At the HSEsol level, ordered Mg0.5Hg0.5Te (R3m) shows a computed direct band gap of 0.98 eV, a mass per unit volume of 5.95 g/cm^3 and a signed distance to the hull of all other phases (positive above) of 9 meV per atom.
According to r²SCAN+rVV10, S (P3221) has a net spin moment of 0.0 Bohr magnetons per atom.
At the DFT (r2SCAN) level, Mg9Ir2Te59O130 (P1) shows an enthalpy of formation of -1.2 eV/atom.
At the r²SCAN+U+rVV10 level, beta-V2O5 shows a cell volume per atom of 11 Å3/atom. In the lab, V2O5 (Pmmn) shows a volume of 12.91 Å³/atom (diffraction).
At the DFT (r2SCAN) level, Cu(N2)(AsF6) (P212121) shows a mass per unit volume of 3.12 g/cm^3, a signed distance to the hull of all other phases (positive above) of 37 meV per atom and an E_coh of 3.81 eV/atom.
According to DFT (r2SCAN), Nb2B3 (Cmcm) has an enthalpy of formation of -0.8 eV/atom.
According to DFT (r2SCAN), W2Co3Ru3 (Pm) has an enthalpy of formation of 0.0 eV/atom.
At the DFT (r2SCAN) level, NdGaGe2O7 (P21/c) shows a bulk elastic modulus of 146 GPa.